First-principles data

## intermetallic Na4IrPt6Ga6 (space group Im-3m, No. 229)
DFT-r2SCAN results
compression modulus: 117 GPa

## β''-alumina-type Al10NiNa2O17
DFT-HSE06 results
calculated smallest direct band-gap energy Eg,dir: 4.92 eV

## SnCdAg2Te3S (space group Cm, No. 8), (001)-oriented surface
r²SCAN+rVV10 results
specific surface energy: 0.3 J m⁻²

## hafnium cobalt arsenide (HfCoAs) (space group F-43m, No. 216), (111)-oriented surface, NSP calculation
DFT-r2SCAN results
remark: may be polar
specific surface energy: 2.1 J m⁻²

## palladium germanide (PdGe2) (space group Pa-3, No. 205)
r²SCAN+rVV10 results
net magnetic moment μ: 0.0 μ_B/atom

## Ta2Hf3Si3N (space group P63/mcm, No. 193), (11-22)-oriented surface
DFT-r2SCAN results
E_vac − EF: 3.9 eV

## Rh2GeAs (space group Pmn21, No. 31), (011)-oriented surface
DFT-r2SCAN results
specific surface energy: 1.5 J m⁻²

## zirconium gallium antimonide (Zr4GaSb) (space group P-6m2, No. 187), (10-10)-oriented surface
DFT-r2SCAN results
specific surface energy: 1.6 J m⁻²

## IrY14Li2O14I19 (space group P-1, No. 2)
DFT-r2SCAN results
calculated density: 5.16 g/cc
energy relative to competing phases: 52 meV/atom
crystal binding energy relative to isolated atoms: 5.24 eV atom⁻¹

## Ga3Li3As4O12 (space group I-43d, No. 220)
DFT-r2SCAN results
formation enthalpy: -1.7 eV atom⁻¹

## IrAl16Ga7In8O48 (space group P1, No. 1), (101)-oriented surface
DFT-r2SCAN results
specific surface energy: 0.5 J m⁻²

## intermetallic ScPt6Bi2 (space group I4mm, No. 107)
DFT-r2SCAN results
formation enthalpy: -0.6 eV atom⁻¹

## K2SnCl4·H2O (space group Pnma, No. 62)
r²SCAN+rVV10 results
formation enthalpy: -1.6 eV atom⁻¹

## sodium lithium calcium bromide (NaLiCaBr4) (space group Pnma, No. 62)
PBEsol ΔSCF, scaled to measurement results
predicted lowest Ce³⁺ 4f → 5d excitation energy: 3.67 eV

## Cd2Re2WTaTi4 (space group P4mm, No. 99)
r²SCAN+rVV10 results
formation enthalpy: -0.2 eV atom⁻¹

## alpha-Na2S2 (space group P-62m), (10-12) surface
r²SCAN+rVV10 results
specific surface energy: 0.5 J m⁻²

## intermetallic Ta2MoPb (space group P4/nmm, No. 129)
DFT-r2SCAN results
formation enthalpy: 0.0 eV atom⁻¹

## CsCaGaTe3 (space group Cmcm)
HSE06+D3 results
formation enthalpy: -1.2 eV atom⁻¹

## α-strontium hafnium selenide
an optimally tuned hybrid (PBE-based) results
tuned short-range exact-exchange admixture: 31.1 %
spread of the Wannier function used for tuning: 2.81 Å²

## K2ZnO2 (space group I4/mmm)
revTPSS results
net magnetic moment μ: 0.0 μ_B/atom

## potassium barium tungsten oxide (K3BaW4O12) (space group Im-3m, No. 229)
DFT-r2SCAN results
volume per atom: 12 Å3/atom

## CuNiMn2S4 (space group I-42m)
DFT-r2SCAN results
volume per atom: 19 Å3/atom

## Sr4Ga2HfWO12 (space group P4/m), (211) surface
DFT-r2SCAN results
specific surface energy: 1.3 J m⁻²

## CdSrB8O14 (space group Pm, No. 6), ion: Mn2+, site: Cd
r²SCAN+U, scaled to measurement results
r²SCAN+U emission energy Eem of Mn²⁺: 2.37 eV